{"compound": "Cl3LiZn", "space_group": "Cmc21", "method": "PET-MAD-S 1.6+D3(BJ) (machine-learned potential)", "atomic volume [A^3/atom]": 21.3}
{"compound": "LiTe2Y", "space_group": "P3m1", "method": "DFT-PBEsol", "c13 [GPa]": 17.81, "c33 [GPa]": 47.90, "c44 [GPa]": 1.44, "νH": 0.384}
{"compound": "Ba2O3Zn", "space_group": "Immm", "method": "DFT-r2SCAN", "atomic volume [A^3/atom]": 17.6, "experimental value": "Ba2O3Zn (C2/c): volume = 17.36 Å³/atom (diffraction)"}
{"compound": "ClILa2O2", "space_group": "P4mm", "method": "DFT-PBEsol", "remark": "without LO-TO splitting", "ω_max(Γ) [cm^-1]": 459}
{"compound": "Pb6S5Se", "space_group": "C2/m", "method": "DFT-PBEsol", "formation energy per atom [eV atom⁻¹]": -0.56}
{"compound": "AlGaTe3", "space_group": "R32", "method": "PET-OMAD-S (machine-learned potential)", "atomic volume [A^3/atom]": 26.9}
{"compound": "Al3As2In2Sb3", "space_group": "R3m", "method": "PET-OMat-S (machine-learned potential)", "formation energy per atom [eV atom⁻¹]": -0.18}
{"compound": "Zr3In", "space_group": "P63/mmc", "method": "HSE03", "c33 [GPa]": 200.3, "c44 [GPa]": 47.30, "νH": 0.295, "speed of sound (longitudinal, polycrystalline) [km s⁻¹]": 4.787, "polycrystalline transverse sound velocity [km s⁻¹]": 2.581, "θD from elastic constants [K]": 304.1}